DFT results

At the DFT (r2SCAN) level, Sr2BiGaO5 (Cmc21) shows a distance to the next valence band of 0.00 eV.

At the r2SCAN + SOC level, SiH2S (Pmmn) shows a valence spin splitting of 0.00 meV, a valence spin splitting coefficient α of 0.00 eV Å, a conduction spin splitting of 0.00 meV and a conduction spin splitting coefficient α of 0.00 eV Å.

According to DFT (r2SCAN), Ce2Tc2Si2C (C2/m) has an electrons per atom (filled shells, Ce 5d) of 2.2, a band centre from the Fermi level (filled shells, Ce 5d) of -2.48 eV, an electrons per atom (filled shells, Ce 4f) of 1.1, a band centre from the Fermi level (filled shells, Ce 4f) of -0.40 eV, an electrons per atom (filled shells, Tc 4d) of 6.1 and a band centre from the Fermi level (filled shells, Tc 4d) of -2.53 eV.

According to r2SCAN+U, Na2SrNpF8 (I-4m2) has a mean Bader basin volume (Na) of 8.5 Å³, a mean Bader basin volume (Sr) of 15.9 Å³, a mean Bader basin volume (Np) of 15.6 Å³ and a mean Bader basin volume (F) of 15.3 Å³.

According to DFT (r2SCAN), HfCu2Zn3 (P6/mmm) has a width of hyperbolic range of 0.00 eV and a mean interband ε2 from 800 to 2500 nm of 47.

According to r2SCAN+rVV10, C4H18Cl2CuN10O2 (P-1) has an electron density of states mass of 17 m_e, an effective density of conduction states at 300 K of 1.8e+21 per cm³, a distance to the next conduction band of its spin of 1.72 eV, a hole mass of 36 m_e, a hole density of states mass of 14 m_e and an effective density of valence states at 300 K of 1.3e+21 per cm³.

According to DFT (r2SCAN), Ba3LaPa2N6 (C2/m) has a formation energy of -1.43 eV per atom.

At the r2SCAN+U level, Li4FeWTe2O12 (P1) shows an electron density of states mass of 1.6 m_e, an effective density of conduction states at 300 K of 5.1e+19 per cm³, a distance to the next conduction band of its spin of 0.18 eV, a hole mass of 5.7 m_e, a hole density of states mass of 5.7 m_e and an effective density of valence states at 300 K of 3.5e+20 per cm³.

In experiments on Fe2VSn (Fm-3m), the volume is 13.23 Å³/atom (diffraction). At the DFT (r2SCAN) level, Fe2VSn (Fm-3m) shows a volume of 13.8 Å³ per atom.

According to DFT (r2SCAN), YTaFe (P4/nmm) has an interband ε2 (3 eV) of 17 and an interband ε2 (5 eV) of 9.4.

According to DFT (r2SCAN), La3In (I4/mmm) has an interband ε2 (3 eV) of 9.6 and an interband ε2 (5 eV) of 5.3.

At the r2SCAN shifted to the HSE06 gap level, KReF5 (C2/c) shows a refractive index at 589 nm (along b) of 1.47, a refractive index at 589 nm (perpendicular to the bc plane) of 1.48 and a refractive index at 589 nm (along c) of 1.51.

According to DFT (r2SCAN), β-zinc orthoarsenite has a formation energy of -1.51 eV per atom.

At the r2SCAN shifted to the HSE06 gap level, Li2AgNbS4 (Pmn2_1) shows a refractive index at 589 nm (along a) of 2.77, a refractive index at 589 nm (along b) of 2.49 and a refractive index at 589 nm (along c) of 2.71.

According to r2SCAN+rVV10, Rb2ZnNp2S6 (C2/m) has a mean electron effective mass of 8.90 electron masses.

According to r2SCAN+rVV10, Rb3Li3Sb2 (R-3m) has a formation energy of -0.60 eV per atom.